Within PBEsol, with HSE06's band energies, Bi2O2S (space group Pnnm) is found to have an ambipolar mobility of 33 cm²/(V s).
Within r2SCAN+U, TiO (space group P-6m2) is found to have an energy of formation of -2.52 eV/atom. In the lab, TiO (phase not stated) shows a formation enthalpy of -519.7 kJ/mol, or -2.693 eV/atom (298 K).
Within r2SCAN+rVV10, MnTe5 (space group Cmmm) is found to have a density of 6.26 g/cm³, an energy above competing phases of 56 meV/atom, a cohesive energy of 2.81 eV/atom and a states at Fermi level of 0.26 per eV per atom.
Within HSE06, MnPt3O8 (space group P2/m) is found to have a volume of 12.6 Å³/atom.
Within r²SCAN, ordered Ge0.5Si0.5C (space group P3m1) is found to have an electronic permittivity by r2SCAN of 7.06.
Within perturbation theory (r2SCAN), Tl2CuCdScTe4 (space group Cm) is found to have an electronic permittivity, as AMSET was given it of 10.8.
β-GaSe was studied in r2SCAN+D4, where its bulk modulus equals 30 GPa. Experiment gives GaSe (P-6m2) a bulk modulus of 28.6 GPa (the Reuss average, which is a lower bound, from measured elastic constants).
Be2GeSiN4 (space group P21) was studied in r²SCAN, where its net moment equals 0.00 μB/atom.
MgZnNbO2F3 (space group Pmn21) was studied in r²SCAN, where its energy of formation equals -2.92 eV/atom.
Within r²SCAN, Pd2Au3 (space group Cmcm) is found to have a volume of 16.4 Å³/atom.
Lu2Sc2C3 (space group I213) (temperature: 600, carriers: holes, doping: 19) was studied in AMSET, without screening, in r2SCAN with spin-orbit coupling, where its mobility of holes at 600 K by AMSET equals 82 cm²/(V s), its Seebeck coefficient with 10¹⁹ holes per cm³ at 600 K by AMSET equals 309 μV/K and its peak power factor with holes at 600 K by AMSET equals 24.4 μW/(cm K²).
Within r²SCAN, Co2Al4O9 (space group C2/m) is found to have a volume of 9.3 Å³/atom.
Within PBEsol with the coupling to phonons, TiNb2C3 (space group P-3m1) is found to have a Sommerfeld coefficient γ of 7.39 mJ/(mol K²).
Y2Be2SiO7 (space group P-421m) was studied in r²SCAN, where its volume equals 10.5 Å³/atom. Measurements on it find a volume of 10.50 Å³/atom (diffraction).
HfRhCu2 (space group I4/mmm) was studied in derived from Eliashberg theory (on r2SCAN's linear response, with PBEsol's spin-orbit correction), where its thermodynamic critical field at 0 K equals 0 mT.
Within r²SCAN, the (1 3 0) surface of DyGaSn (space group Cmcm) is found to have a work function of 4.14 eV.
Within strained cells' levels (r2SCAN, without spin-orbit coupling), HgP2 (space group Pna21) (temperature: 600, bands: hse06, carriers: holes, doping: 19) is found to have a holes' deformation potential of 2.0 eV.
Bi2Mn2O7 (space group Fd-3m) was studied in r2SCAN+U, where its largest atomic moment equals 2.69 μB, its magnetisation equals 0.00 T and its lead of parallel spins over the best other order equals -6 meV per magnetic atom.
Within Meep, on r2SCAN, Co3RuN4 (space group P-43m) is found to have a wire-grid extinction ratio at 248 nm of 14.1 dB and a wire-grid transmittance at 248 nm of 38 %.
NaW2O4I4Cl (space group Cc) was studied in r2SCAN+rVV10, where its energy of formation equals -1.45 eV/atom.
Within r²SCAN, ScTiS3 (space group R-3) is found to have an energy of formation of -1.88 eV/atom.
Hf3TaN4 (space group Pm-3m) was studied in r²SCAN, where its spin polarisation of the current, negative for the minority spin equals 0.00 %, its lowest plasma frequency of any direction equals 9.08 eV, its highest plasma frequency of any direction equals 9.08 eV, its resistivity times mean free path equals 6.3 10⁻¹⁶ Ω m², its resistivity times mean free path, along the best axis equals 6.3 10⁻¹⁶ Ω m² and its resistivity times mean free path, along the worst axis equals 6.3 10⁻¹⁶ Ω m².
The (1 1 0) surface of sillenite Bi12GeO20 was studied in r²SCAN, where its surface energy equals 0.56 J/m2.
Within HSE06, Si5C2N4 (space group Cmc21) is found to have an energy of formation of -0.76 eV/atom.
Ga4As3P (space group P-43m) was studied in r2SCAN's bands fitted to HSE06's (with spin-orbit coupling), where its band gap of the bands used, in HSE06 with spin-orbit coupling equals 1.59 eV.
Tl3VO4 (space group Imm2) was studied in HSE06 with spin-orbit coupling where it matters, averaged at 300 K, over all directions, where its mean hole mass in HSE06 equals 0.91 mₑ.
Within r2SCAN, with independent particles, Pd5GaI2 (space group I4/mmm) is found to have a film's extinction coefficient k at 193 nm of 1.26 and a film's refractive index n at 193 nm of 1.87.
LiLa3Y3Al3Se14 (space group P3) was studied in evGW0 from r2SCAN, where its least direct gap by evGW0 equals 4.01 eV.
Sr3NdO4 (space group Pm-3m) was studied in r2SCAN, from the optical spectrum, where its plasma energy of the free electrons equals 3.86 eV.
Within r²SCAN, ZnGaF5 (space group P-1) is found to have a theoretical band gap of 5.01 eV.
Within r²SCAN, Sr4HgSi (space group Pmn21) is found to have an energy of formation of -0.39 eV/atom.
Ti2NbWC4 (space group P2/m) was studied in r²SCAN, where its logarithmic mean energy of the phonons that couple in r2SCAN equals 25.1 meV, its London penetration depth without defects in r2SCAN equals 50 nm, its coherence length without defects in r2SCAN equals 35 nm, its spread of the superconducting gap over the Fermi surface in r2SCAN equals 40 %, its product of λ and the phonons' mean square energy in r2SCAN equals 1449 meV² and its depairing current density without defects equals 116 MA/cm².